SiGe5 (space group P-4m2, #115) / hybrid DFT (HSE06) / theoretical direct band gap 0.911 eV
CuAlS2 (space group P63/mmc, #194), uniaxial strain ε = +1.2% along [11-20] / hybrid DFT (HSE06) / theoretical direct band gap 2.737 eV; vs expt.: unstrained CuAlS2 (I-42d): band gap = 3.46 eV
BaTiP2S8 (space group P-3, #147), (0001) biaxial strain, ε = +3% / hybrid DFT (HSE06) / theoretical direct band gap 1.732 eV
BeO (space group Pm-3n), at 10 GPa / DFT (LDA) / theoretical direct band gap 5.587 eV; vs expt.: BeO (wurtzite, P63mc) at ambient pressure: band gap = 10.6 eV